DFT results

[r²SCAN+rVV10] CdI2-type ZrSe₂: a-axis length = 3.788 Å, lattice parameter c = 6.183 Å; vs experiment: a = 3.766, c = 6.15 Å